Calculated properties

| Compound | Symmetry | Case | Theory | Result | experiment |
|---|---|---|---|---|---|
| zinc blende indium phosphide | No. 216 | interstitial S (S_{i}) | r²SCAN, against HSE06's band edges | defect donor level below the conduction band edge 1.25 eV; distance of the deepest charge transition level from the closer band edge 0.10 eV | - |
| LaOs4B4 | No. 86 | (110) surface plane, same orientation, cut at a different position | r²SCAN+rVV10 | surface energy γ 2.62 J/m^2 | - |
| Ga27BiAs26 | F-43m | - | DFT (r2SCAN) | net magnetization 0.00 μB per atom | - |
| YTa3O9 | No. 26 | neutral O vacancy (V_{O}) | DFT (r2SCAN) | change in total supercell magnetisation on introducing a vacancy 0.00 μB | - |
| Sc2Au2Sn | No. 127 | (310) surface plane | DFT (r2SCAN) | E_vac − E_F 4.13 eV | - |
| BaGaSiH | No. 156 | - | r²SCAN+rVV10 | net magnetization 0.00 μB per atom | - |
| LaMg2Ge2 | No. 123 | - | DFT (r2SCAN) | formation enthalpy -0.63 eV per atom | - |
| Zn16PoS15 | No. 217 | - | DFT (r2SCAN) | volume per atom 20.2 Å³ per atom | - |
| wolframite-type scandium tantalate | - | - | GW (G₀W₀@r²SCAN) | calculated bandgap 6.32 eV | - |
| Sc2Au | No. 62 | - | DFT (r2SCAN) | volume per atom 21.3 Å³ per atom | - |
| CaCo2Ge2 | I4/mmm | (001) surface, another cut, no spin | r²SCAN+rVV10 | E_vac − E_F 2.13 eV | - |
| YGaBr | No. 164 | - | r²SCAN+rVV10 | calculated bandgap 0.00 eV | - |
| M'-YTaO4 | P2/c | - | DFT (r2SCAN) | calculated minimum direct band gap 4.96 eV | YTaO4 (C2/c): band gap 5.0 eV (transmittance) |
| Ga27As26S | No. 216 | - | r²SCANh | formation enthalpy -0.47 eV per atom | - |
| Au2ZrAl | No. 225 | (331) surface plane | r²SCAN+rVV10 | surface energy γ 1.57 J/m^2 | - |
| wurtzite AlN | P63mc | Co on Al's site | DFT (r2SCAN) | defect luminescence FWHM at 300 K 0.56 eV; Huang-Rhys factor of the defect 6.7 | - |
| Zn16S15I | I-43m | no spin | DFT (r2SCAN) | formation enthalpy -0.88 eV per atom | - |
| Ga27As26P | No. 216 | - | DFT (r2SCAN) | formation enthalpy -0.46 eV per atom | - |
| HfSi31 | No. 217 | - | hybrid DFT (HSE06) | formation enthalpy 0.08 eV per atom | - |
| YGaCl | No. 164 | - | r²SCAN+rVV10 | ρ_calc 4.50 g/cm³; energy above the lowest-energy combination of other phases -6 meV atom⁻¹; energy of cohesion 4.53 eV per atom; N(E_F) 0.16 per eV per atom | - |
| ScAu4 | No. 87 | (121) surface plane | DFT (r2SCAN) | surface energy γ 1.19 J/m^2 | - |
| L21 ScAu2In | - | (331) surface plane | DFT (PBEsol) | E_vac − E_F 4.36 eV | - |
| Zn16AsS15 | No. 217 | - | hybrid DFT (HSE06) | calculated bandgap 0.00 eV | - |
| LiRhAl2 | No. 225 | (110) surface plane | r²SCAN+rVV10 | surface energy γ 1.61 J/m^2 | - |